First-principles data

aluminum antimonide / SOGGA11 / arithmetic mean of the Voigt and Reuss shear moduli 24.92 GPa / Hill-averaged Young's modulus 65.00 GPa / c11 78.25 GPa / c12 43.88 GPa / c44 31.96 GPa / max. Γ phonon freq. (computed cell) 343.6 1/cm [experiment: shear modulus = 31.9 GPa, Young's modulus = 83 GPa (polycrystal, 298 K), C11 = 89.4 GPa (300 K), C12 = 43.41 GPa (single crystal, 298 K), C44 = 41.6 GPa (300 K)]